First-principles data

GGA-PBEsol predicts that GaInO3 in R3c, #161 has an average volume per atom of 11.1 Å³/atom. Experiment gives GaInO3 (P63/mmc) a volume of 11.42 Å³/atom (diffraction).
HSE06@PBE gives InGaN2 in P3m1 (-1% biaxial strain in the (0001) plane) a computed direct band gap of 1.184 eV. As measured, In0.5Ga0.5N (alloy, wurtzite, P63mc) has a band gap of 1.75 eV (film, 295 K, optical absorption).
GGA-PBEsol gives HfNi2Si2 in I4/mmm (+2% uniaxial strain along [001], other dimensions held) a computed Eg of 0.00 eV.
DFT-LDA predicts that open-framework silicon (Si24) in Cmcm, #63 has an average volume per atom of 21.1 Å³/atom. Measurements on Si (Fd-3m) find a volume of 20.02 Å³/atom (diffraction).
DFT-LDA predicts that PZO in Amm2, #38 (+0.5% biaxial strain in the (010) plane) has an average volume per atom of 14.2 Å³/atom. Experiment gives unstrained PbZrO3 (Amm2) a volume of 14.36 Å³/atom (diffraction).
PBE+D3 predicts that a 2D sheet of Bi2SeTe2 (-0.75% biaxial strain in its plane) has an effective mass of electrons of 0.10 m₀.
GGA-PBE gives CdPd2Pt in C2/m, #12 (+1.5% biaxial strain in the (100) plane) a computed Eg of 0.00 eV.
EAM (force field) predicts that AuPd2 in Immm, #71 (+4.5% shear strain between [100] and [010]) (remark: without LO-TO splitting) has a highest-frequency Γ mode without LO–TO splitting of 171 cm-1.